Simulation summary

ordered Mg0.25Cd0.75S0.25Se0.75 [R3m, rhombohedral] (ε_biax = -1% in the (0001) plane) was studied in PET-OMat-S (machine-learned potential) (remark: without LO-TO splitting), where its maximum zone-center phonon frequency (no LO-TO splitting) equals 297 cm^-1.
Within BLYP, Au6HgPd [I4/mmm, tetragonal] (remark: without LO-TO splitting) is found to have a maximum zone-center phonon frequency (no LO-TO splitting) of 137 cm^-1.
NbO4Tl [Pnc2, orthorhombic] was studied in SevenNet-l3i5 (machine-learned potential) (remark: without LO-TO splitting), where its maximum zone-center phonon frequency (no LO-TO splitting) equals 774 cm^-1.
Within DFT-r2SCAN, φ-AgIn2 [I4/mcm, tetragonal] (ε_biax = -1.5% in the (110) plane) (remark: without LO-TO splitting) is found to have a maximum zone-center phonon frequency (no LO-TO splitting) of 172 cm^-1.
AgLaOSe [P4/nmm, tetragonal] was studied in DFT-r2SCAN (remark: without LO-TO splitting), where its maximum zone-center phonon frequency (no LO-TO splitting) equals 436 cm^-1.
ordered Mg0.25Zn0.75Se0.5Te0.5 [Cm, monoclinic] was studied in PET-OMAD-S (machine-learned potential) (remark: without LO-TO splitting), where its maximum zone-center phonon frequency (no LO-TO splitting) equals 275 cm^-1.
Within DFT-PBEsol, lithium niobate-type MgO3Ti (remark: without LO-TO splitting) is found to have a maximum zone-center phonon frequency (no LO-TO splitting) of 782 cm^-1. As measured, MgO3Ti (R-3) has a highest zone-centre phonon of 714 cm⁻¹ (powder, 293 K, Raman spectroscopy).
Within DFT-HSE06, MgBeGe2P4 [I-4] (+2% biaxial strain in the (110) plane, other dimensions held) (remark: without LO-TO splitting) is found to have a maximum zone-center phonon frequency (no LO-TO splitting) of 501 cm^-1.
Within PET-OMAD-S (machine-learned potential), Cd2Hg2S5Sn [Imm2, orthorhombic] (remark: without LO-TO splitting) is found to have a maximum zone-center phonon frequency (no LO-TO splitting) of 271 cm^-1.
BaNb2O6 [C2/m, monoclinic] (uniaxial ε_[001] = -2.4%, ε_⊥ = 0) was studied in DFT-PBEsol (remark: without LO-TO splitting), where its maximum zone-center phonon frequency (no LO-TO splitting) equals 842 cm^-1.
Within PET-OMAD-S (machine-learned potential), BMgRh3 [P6_3/mmc, hexagonal] (remark: without LO-TO splitting) is found to have a maximum zone-center phonon frequency (no LO-TO splitting) of 662 cm^-1.
Within DFT (LDA), IrRhZnAl [F-43m] (remark: without LO-TO splitting) is found to have a maximum zone-center phonon frequency (no LO-TO splitting) of 328 cm^-1.
Mg2Hg5S7 [R3m] was studied in DFT-r2SCAN (remark: without LO-TO splitting), where its maximum zone-center phonon frequency (no LO-TO splitting) equals 376 cm^-1.
AuC2K [P4_2/mmc, tetragonal] was studied in DFT-r2SCAN (remark: without LO-TO splitting), where its maximum zone-center phonon frequency (no LO-TO splitting) equals 2045 cm^-1. Measurements on AuC2K (P4/mmm) find a highest zone-centre phonon of 1997 cm⁻¹ (powder, Raman).
AgGaGeS3Se [P1, triclinic] was studied in DFT-r2SCAN (remark: without LO-TO splitting), where its maximum zone-center phonon frequency (no LO-TO splitting) equals 382 cm^-1.
Cd5MgSTe5 [P3m1, trigonal] was studied in DFT-r2SCAN (remark: without LO-TO splitting), where its maximum zone-center phonon frequency (no LO-TO splitting) equals 280 cm^-1.
Within r2SCAN+D3(BJ), VSn2S5Se [P3m1] (remark: without LO-TO splitting) is found to have a maximum zone-center phonon frequency (no LO-TO splitting) of 379 cm^-1.
ordered Fr3TeSe0.5S0.5 [P3, trigonal] was studied in DFT-r2SCAN (remark: without LO-TO splitting), where its maximum zone-center phonon frequency (no LO-TO splitting) equals 366 cm^-1.
Within PET-OMAD-S (machine-learned potential), Zn2Ge2P3Sb [C2] (remark: without LO-TO splitting) is found to have a maximum zone-center phonon frequency (no LO-TO splitting) of 365 cm^-1.
Within DFT-r2SCAN, Sn2YZn [P4/nmm, tetragonal] ((001) biaxial strain, ε_∥ = +1%, ε_⊥ = 0) (remark: without LO-TO splitting) is found to have a maximum zone-center phonon frequency (no LO-TO splitting) of 174 cm^-1.
Within rVV10, TaWS3Te [P3m1] (+3% uniaxial strain along [1-100]) (remark: without LO-TO splitting) is found to have a maximum zone-center phonon frequency (no LO-TO splitting) of 373 cm^-1.
Bi2CeLi3 [P-3m1, trigonal] (ε_biax = +0.75% in the (10-10) plane) was studied in DFT-r2SCAN (remark: without LO-TO splitting), where its maximum zone-center phonon frequency (no LO-TO splitting) equals 351 cm^-1.
Within DFT-PBEsol, NbTiVW [F-43m, cubic] (remark: without LO-TO splitting) is found to have a maximum zone-center phonon frequency (no LO-TO splitting) of 242 cm^-1.
Within DFT-r2SCAN, AlHgISe [P3m1, trigonal] (remark: without LO-TO splitting) is found to have a maximum zone-center phonon frequency (no LO-TO splitting) of 437 cm^-1.
BiIn4Sb3 [P-43m, cubic] (+0.8% [001] uniaxial strain) was studied in optB88-vdW (remark: without LO-TO splitting), where its maximum zone-center phonon frequency (no LO-TO splitting) equals 158 cm^-1.
ordered BaS0.2Se0.8 [Immm, orthorhombic] (+0.8% [010] uniaxial strain) was studied in DFT-PBEsol (remark: without LO-TO splitting), where its maximum zone-center phonon frequency (no LO-TO splitting) equals 192 cm^-1.
Within PET-OMat-S+D3(BJ) (machine-learned potential), ordered Mg0.2Zn0.8S0.6Te0.4 [Imm2, orthorhombic] (using the CdZn4S3Te2 cell parameters) (remark: without LO-TO splitting) is found to have a maximum zone-center phonon frequency (no LO-TO splitting) of 349 cm^-1.
Within rev-vdW-DF2, AgCl6Ta [R-3, rhombohedral] (remark: without LO-TO splitting) is found to have a maximum zone-center phonon frequency (no LO-TO splitting) of 368 cm^-1.
Within DFT-r2SCAN, cubic perovskite BaMoO3 [Pm-3m] (+1% uniaxial strain along [001], other dimensions held) (remark: without LO-TO splitting) is found to have a maximum zone-center phonon frequency (no LO-TO splitting) of 525 cm^-1.
ordered Cd0.6Hg0.4S [R3m, rhombohedral] (-3% [0001] uniaxial strain) was studied in Stillinger-Weber (force field) (remark: without LO-TO splitting), where its maximum zone-center phonon frequency (no LO-TO splitting) equals 382 cm^-1.
Within DFT-PBEsol, ordered Ge1.5Si1.5C [Pmm2, orthorhombic] (at a pressure of 4.5 GPa) (remark: without LO-TO splitting) is found to have a maximum zone-center phonon frequency (no LO-TO splitting) of 636 cm^-1.
Within AM05+U, Gd3OSc [Pm-3m, cubic] (remark: not the ground state; without LO-TO splitting) is found to have a maximum zone-center phonon frequency (no LO-TO splitting) of 317 cm^-1.